Simulation summary

## (100)-oriented ordered Sr<sub>0.5</sub>Ca<sub>0.5</sub>TiO<sub>3</sub> surface [#121], 10.9 Å film
PBE0 results
calculated lowest direct bandgap: 4.854 eV

## BiSbSe<sub>2</sub>Te [#160], two-dimensional (2D) nanosheet, 2 layers
PBE+D3(BJ) results
calculated lowest direct bandgap: 0.459 eV
measured: bulk BiSbSe2Te (tetradymite solid solution, R-3m): band gap 0.3 eV (77 K, scanning tunneling spectroscopy)

## (111)-oriented c-Si surface, 9.4 Å film, hydrogen-capped
HSE06@PBE results
calculated lowest direct bandgap: 2.509 eV
measured: bulk Si (diamond, Fd-3m): smallest direct gap 3.4 eV (approximate)

## BiSbSTe<sub>2</sub> [#160], two-dimensional (2D) nanosheet, 1 layer
HSE06 hybrid DFT results
calculated lowest direct bandgap: 1.732 eV